Computed values

DFT-PBEsol predicts that OsZr<sub>2</sub>Si<sub>2</sub> (space group C2/m, No. 12) (on the lattice of Zr2FeSi2) has an elastic Debye temperature of 471.3 K.
When unstrained SiO2 (P42/mnm) is measured, the optical gap is 8.75 eV (single crystal, 290 K, optical absorption threshold). DD-r²SCANH gives beta-cristobalite silicon dioxide (space group I-42d, No. 122) (-1.2% biaxial strain in the (100) plane) a computed smallest direct gap of 10.64 eV.
rVV10 gives C<sub>7</sub>H<sub>3</sub>ClN<sub>2</sub>O<sub>2</sub> (space group P-1, No. 2) (+0.8% uniaxial strain along [010]) a computed smallest direct gap of 2.476 eV.
r²SCAN+rVV10 predicts that AlCuPd<sub>2</sub> (space group P4/mmm, No. 123) has a density of states within about 0.2 eV of the Fermi level of 0.184 states/eV per atom and a mean Fermi velocity of 7.139 10⁵ m/s.
MACE-MPA-0 (machine-learned potential) gives Cu<sub>2</sub>Ta (space group I4/mmm, No. 139) a lowest optical phonon at the zone centre (negative if imaginary) of 108.6 cm⁻¹.
MACE-MPA-0 (machine-learned potential) gives Sc<sub>2</sub>SbSe (space group R-3m, No. 166) a shear modulus (Hill average) of 41.47 GPa, a Young's modulus (Hill average) of 102.5 GPa, an elastic constant C11 of 111.1 GPa, an elastic constant C12 of 32.56 GPa, an elastic constant C13 of 47.26 GPa and an elastic constant C33 of 104.8 GPa.
PBEsol+SOC gives GdOH (space group R-3m) (+1.5% biaxial strain in the (0001) plane) a hole mass (harmonic mean over directions) of 0.778 m_e, a largest spin moment on one atom of 6.735 μB and a largest orbital moment on one atom, in size of 0.019 μB.
hybrid DFT (HSE06) predicts that V<sub>5</sub>Te<sub>4</sub> (space group I4/m, No. 87) (remark: doubtful) has a computed band gap of 0.00 eV.
MN15-L predicts that MnP-type SnPd has a reflectance at 589 nm of 60.34 %, a refractive index at 589 nm of 3.338, an extinction coefficient at 589 nm of 3.854, a refractive index at 193 nm of 1.217 and an extinction coefficient at 193 nm of 1.915.
BLYP gives C15 TaCo2 (space group Fd-3m) a net magnetic moment of 0.23 μB/atom.
DFT-PBEsol predicts that half-Heusler YNiBi (space group F-43m) (+2% biaxial strain in the (001) plane, other dimensions held) (remark: without LO-TO splitting) has a highest zone-center phonon frequency of 176 cm-1.
DFT-PBEsol predicts that Al<sub>2</sub>Ti<sub>5</sub>C<sub>3</sub> MAX phase (-1% biaxial strain in the (11-20) plane) has a density of states within about 0.2 eV of the Fermi level of 0.330 states/eV per atom, an energy relative to the unstrained cell of 2.955 meV/atom and a mean in-plane stress, positive in tension of -3.734 GPa.